DD-r2SCANH gives ordered Ga0.25In0.25Al0.5N [C2/m] (cell parameters taken from ScInAl2N4) a calculated smallest valence-to-conduction band gap at the same k-point of 3.354 eV.

DFT-HSE06 gives HfMoS2Te2 [P-6m2] a density of states within about 0.2 eV of the Fermi energy of 0.432 states/eV per atom.

EAM (force field) gives Au2CuTa [P4/mmm] (remark: doubtful: it relaxed to a cell whose proportions differ from the given one's by over 8%) a frequency of the lowest Γ-point optical mode (negative values denote imaginary frequencies) of 75.76 1/cm.

PET-OMat-S (machine-learned potential) gives SrPt2Zn3 [Cmcm] a frequency of the lowest Γ-point optical mode (negative values denote imaginary frequencies) of 62.84 1/cm.

r2SCAN+D3(BJ) predicts that At3P [R-3] (cell parameters taken from AsAt3) has a shear modulus (VRH average) of 7.49 GPa, an E_Hill of 17.54 GPa, a C11 of 21.11 GPa, a C12 of 3.93 GPa and a C13 of 4.13 GPa.

DFT-HSE06 gives N2TaY [P6_3/mmc] a density of states within about 0.4 eV of the Fermi energy of 0.021 states/eV per atom.

SevenNet-0 (machine-learned potential) predicts that Bi2O6Ru [C2/m] (under biaxial strain of -0.8% in the (100) plane) has a ΔE vs. the undeformed cell of 1.005 meV/atom and a mean in-plane normal stress in the tension-positive convention of -1.458 GPa.

DFT (LDA) gives F2Pt [P4_2/mnm] (remark: doubtful: a missing or small moment may come from starting with too little spin, or none) a density of states within about 0.2 eV of the Fermi energy of 0.767 states/eV per atom.

DFT-r2SCAN predicts that FeTl12 [Im-3] has a ΔE_f of 0.19 eV/atom.

DFT-r2SCAN gives cubic Bi2O7Sn2 a median energy of optical excitations of 6.561 eV.

MACE-MPA-0 (machine-learned potential) gives CoMnV6 [Cmmm] (Cmmm ordered phase) a shear modulus (VRH average) of 59.48 GPa, an E_Hill of 162.7 GPa, a maximum zone-centre phonon frequency ω_max of the modelled cell of 267.1 1/cm, a ΔE relative to the P4/mmm configuration of 2.579 meV/atom, a polycrystalline Poisson's ratio ν (Hill average) of 0.368 and an aggregate compressional wave velocity V_P of 6.428 km s⁻¹.

In experiments on HgSe (F-43m), the volume is 28.15 Å³/atom (diffraction). DFT-PBEsol gives wurtzite HgSe [P63mc] a V/N of 28.8 Å3/atom.